First-principles data

SevenNet-l3i5 (machine-learned potential) gives CaGaNO (space group Pca21) a mean atomic volume of 14 Å3/atom.
SevenNet-0 (machine-learned potential) predicts that SnCd3STe3 (space group P3m1) (-1.6% biaxial strain in the (11-20) plane) has a mean atomic volume of 35 Å3/atom.
GGA-PBEsol predicts that the In-Cu-Sn-Bi compound InCu$_{2}$SnBi (space group C2/m, #12) has a mean atomic volume of 21 Å3/atom.
GGA-PBEsol gives Y$_{4}$CoTe$_{3}$ (yttrium cobalt telluride) (space group Cmmm, #65) a mean atomic volume of 27 Å3/atom.
Measurements on unstrained ZnSe (P63mc) find a volume of 22.39 Å³/atom (diffraction). PET-MAD-S 1.6 (machine-learned potential) predicts that wurtzite ZnSe (+1.5% uniaxial strain along [11-20]) has a mean atomic volume of 23 Å3/atom.
PET-OMat-S (machine-learned potential) gives In5GaAlP7 (space group R3m) (-1.2% biaxial strain in the (0001) plane) a mean atomic volume of 24 Å3/atom.
GGA-PBEsol gives MoSi$_{3}$C$_{4}$ (space group Fmm2, #42) (Aem2 order) a mean atomic volume of 11 Å3/atom.
GGA-PBEsol predicts that ZnInGaSnN$_{4}$ (space group Aem2, #39) (Cm order with 100% unlike pairs) has a mean atomic volume of 13 Å3/atom.
PET-OMat-S (machine-learned potential) gives ZrNbSiGe (space group Pmmm, #47) a mean atomic volume of 18 Å3/atom.
optPBE-vdW predicts that SeS2 (space group R-3m) has a mean atomic volume of 23 Å3/atom.
GGA-PBEsol predicts that ZnB4O7 (space group Cmcm) has a mean atomic volume of 8 Å3/atom.
HSE06+D3 gives YSCl (space group Pmmn, #59) a mean atomic volume of 27 Å3/atom.
HSE predicts that CsYbS$_{2}$ (cesium ytterbium sulfide) (space group P6$_{3}$/mmc, #194) has a mean atomic volume of 28 Å3/atom.
PET-OMat-S (machine-learned potential) predicts that Zr$_{3}$Pt$_{4}$As$_{4}$ (zirconium platinum arsenide) (space group I-42m, #121) has a mean atomic volume of 21 Å3/atom.
r²SCAN-L gives La$_{2}$Ni$_{2}$SnSiAs$_{2}$ (space group P4mm, #99) a mean atomic volume of 22 Å3/atom.
GGA-PBEsol predicts that In7AlAs2Sb6 (space group Pm) has a mean atomic volume of 32 Å3/atom.
In the lab, Ge (Fd-3m) shows a volume of 22.64 Å³/atom (298 K, diffraction). MACE-MPA-0 (machine-learned potential) gives 2H-Ge a mean atomic volume of 24 Å3/atom.
r²SCAN gives Nb$_{4}$ZrC$_{4}$ (niobium zirconium carbide) (space group I4/m, #87) a mean atomic volume of 13 Å3/atom.
r²SCAN predicts that InGa$_{4}$P$_{5}$ (indium gallium phosphide) (space group Cm, #8) has a mean atomic volume of 21 Å3/atom.
GGA-PBEsol gives the V-Cr-Fe compound V$_{2}$Cr$_{3}$Fe (space group R-3m, #166) a mean atomic volume of 12 Å3/atom.
Experimentally, Ru2B3 (P63/mmc) at ambient pressure has a volume of 9.36 Å³/atom (diffraction). PET-MAD-S 1.6 (machine-learned potential) predicts that Ru$_{2}$B$_{3}$ (ruthenium boride) (space group P6$_{3}$/mmc, #194) (at 5 GPa) has a mean atomic volume of 9 Å3/atom.
In experiments on ZnS (P63mc), the volume is 19.78 Å³/atom (16-layer polytype, diffraction). PET-MAD-S 1.6+D3(BJ) (machine-learned potential) gives ZnS (space group P63mc) a mean atomic volume of 19 Å3/atom.
vdW-DF-cx predicts that ZrMoS$_{2}$Te$_{2}$ (space group P-6m2, #187) has a mean atomic volume of 22 Å3/atom.
r²SCAN+D3(BJ) gives C2H5AsO2 (space group P1) (at 4 GPa) a mean atomic volume of 9 Å3/atom.